Calculated properties

With HSEsol, we obtain for MoTi$_3$C$_4$ (R-3m, No. 166) a computed bandgap of 0.00 eV. With HSE06, we obtain for Mo$_2$TaC$_2$ (P4/mbm, No. 127) a computed bandgap of 0.00 eV. Calculations on the (11-20) surface of SrPtTeO6 (P312) (10.5 Å film) with HSE06 yield a computed bandgap of 2.26 eV. Calculations on BaMgAuSiGe (C2221) with HSE06 yield a computed bandgap of 0.00 eV. With HSE06, we obtain for a (101)-oriented InSb surface (P4$_2$/mnm, No. 136) (d$_{slab}$ = 12.0 Å) a computed bandgap of 1.16 eV. Experimentally, bulk InSb (zincblende, F-43m) has a band gap of 0.17 eV (300 K). With sX-LDA, we obtain for a (311)-oriented fluorite-type Al$_2$Pt surface (Fm-3m, No. 225) (d$_{slab}$ = 14.2 Å) a computed bandgap of 0.00 eV. When bulk Al2Pt (Fm-3m) is measured, the band gap is 0 eV (a metal, no gap). Calculations on a (010)-oriented Nb$_2$Cu$_3$O$_8$ surface (P-1, No. 2) (d$_{slab}$ = 4.8 Å) with r2SCAN (remark: not the ground state) yield a computed bandgap of 1.10 eV. Measurements on Nb2Cu3O8 (P-1) find a band gap of 2.5 eV (film, 145 nm, 295 K, UV-vis absorption edge). With HSE06, we obtain for ordered Na$_{0.75}$Li$_{0.25}$H$_3$Si$_2$O$_6$ (P1, No. 1) a computed bandgap of 6.99 eV. Calculations on a (11-20)-oriented Ni$_2$Co$_3$Fe$_2$ surface (R3m, No. 160) (d$_{slab}$ = 4.9 Å) with PBEsol yield a computed bandgap of 0.00 eV. Calculations on CuF$_3$ (C2/m, No. 12) with r2SCAN+D3(BJ) yield a computed bandgap of 1.64 eV. With LAK, we obtain for LuYCl$_2$Br$_4$ (C2, No. 5) a computed bandgap of 4.50 eV. Calculations on Bi$_2$S$_3$ (R-3c, No. 167) with HSE12 yield a computed bandgap of 1.95 eV. Experiment gives Bi2S3 (Pnma) a band gap of 1.3 eV (298 K).